First-principles data

Crystal  Symmetry  System  Functional  Atomic volume [Å³ per atom]  expt.
Al4NAs3  Amm2  -  PBEsol  19.1  -
cubic Ta₃PtN  Pm-3m, cubic  -  revTPSS  14.7  -
InAl4Sb5  Imm2  -  PET-OMat-S (machine-learned potential)  31.4  -
Rb3KS2  P-4m2  -  WC  36.9  -
rhombohedral GaBAs₂  R3m, rhombohedral  under 5 GPa  HSE06  17.2  -
β-Al2TiO5  Cmcm  +1.5% biaxial strain in the (100) plane  PET-MAD-S 1.6 (machine-learned potential)  10.3  -
anatase-type TaNO  -  -  rev-vdW-DF2  13.2  TaNO (P21/c): volume 10.66 Å³/atom (diffraction)
hexagonal WV₃S₈  P-6m2, hexagonal  -  rVV10  18.1  -
tetragonal PbSnSe₂  P4/mmm, tetragonal  +1.6% isotropic strain within the (001) plane  BEEF-vdW  30.8  -
tetragonal K₂HgSnSe₄  I-42m, tetragonal  -3% isotropic strain within the (001) plane  r2SCANh  27.5  unstrained K2HgSnSe4 (I-42m): volume 28.27 Å³/atom (diffraction)
NaLiAu2F8  C2/m  +1.2% biaxial strain in the (001) plane  HSE06  15.0  -
CsRbAuF6  Cm  +3% biaxial strain in the (010) plane  HSE06  19.9  -
AlB2N3  Cmc21  +2% biaxial strain in the (001) plane  PET-OMat-S (machine-learned potential)  7.5  -
monoclinic Na₂SnZrTe₄  P2/m, monoclinic  -  LDA  28.8  -
monoclinic SrCa₂Cd₃Se₆  C2, monoclinic  -  PBEsol  24.6  -
Y3Zn2In  P4/mmm  -  PBEsol  23.0  -